Simulation summary

Compound	Space group	System	Theory	Volume [Å³/atom]	measured
ordered Si0.5Ge0.5	P-3m1, no. 164	-	MS2	21.3	-
wurtzite GaN	P63mc	-0.5% uniaxial strain along [0001]	DFT-r2SCAN	11.4	unstrained GaN (P63mc): volume 11.52 Å³/atom (diffraction)
ordered In0.25Ga0.5Al0.25Te	P3m1, no. 156	-	PBE+D3(BJ)	31.2	-
ThGeSe	I4/mmm	+1.2% uniaxial strain along [100]	DFT-r2SCAN	24.4	-